## gallium monoxide (GaO) [Immm], +3% biaxial strain in the (001) plane
DFT-PBEsol results
atomic volume: 14.0 Å³/atom

## HgZn<sub>2</sub>Ge<sub>3</sub>As<sub>6</sub> [C2]
DFT (LDA) results
remark: doubtful: it includes the strain energy of another functional's geometry
formation energy: -0.03 eV/atom

## NiAs-type magnesium telluride [P6<sub>3</sub>/mmc], +3% biaxial strain in the (11-20) plane, other dimensions held
DFT-r2SCAN results
mean distance to the closest neighbouring atom: 3.017 Å
shortest Te–neighbor distance in the first coordination shell: 3.017 Å
longest Te bond length in the first coordination shell: 3.068 Å

## SiC [Pnnm], at 3 GPa
r2SCAN50 results
calculated VBM–CBM gap: 3.53 eV
experiment: SiC (hexagonal, P63mc) at ambient pressure: band gap = 3.0 eV (293 K)

## Zn<sub>3</sub>BeSe<sub>4</sub> [I-42m]
SG4 results
formation energy: -0.65 eV/atom

## zinc blende mercuric telluride, -4.5% biaxial strain in the (001) plane, other dimensions held
DFT (LDA) results
remark: without LO-TO splitting
maximum zone-center phonon frequency (no LO-TO splitting): 147 1/cm
experiment: HgTe (zinc blende, F-43m): highest zone-centre phonon = 116 cm⁻¹ (film, 1.5 K, resonant Raman scattering)

## stannite-type SnCu<sub>2</sub>MgS<sub>4</sub>
TPSSh results
calculated VBM–CBM gap: 1.13 eV
experiment: band gap = 1.6 eV

## WNbSi<sub>2</sub>C<sub>4</sub> [P3m1]
DFT (LDA) results
remark: doubtful: it includes the strain energy of another functional's geometry
formation energy: 0.13 eV/atom

## Mg<sub>2</sub>BaSeS<sub>2</sub> [Immm], +3% uniaxial strain along [001], other dimensions held
DFT-PBEsol results
low-frequency dielectric constant: 16.2

## MoCr7 [I4/mmm], +2% biaxial strain in the (001) plane, other dimensions held
SCAN+rVV10 results
average DOS within approximately ±0.2 eV of the Fermi level: 0.623 states/eV per atom
energy difference ΔE with respect to the unstrained lattice: 19.09 meV/atom
mean biaxial stress (tension positive): 12.58 GPa

## NiRuLa [Imma]
DFT-r2SCAN results
average DOS within approximately ±0.2 eV of the Fermi level: 0.727 states/eV per atom
orientationally averaged unscreened plasma frequency: 3.757 eV
⟨ρλ⟩ (orientational average): 13.03 10⁻¹⁶ Ω m²

## Au<sub>2</sub>ZrMg [P6<sub>3</sub>/mmc]
r2SCAN+SOC results
formation energy: -0.64 eV/atom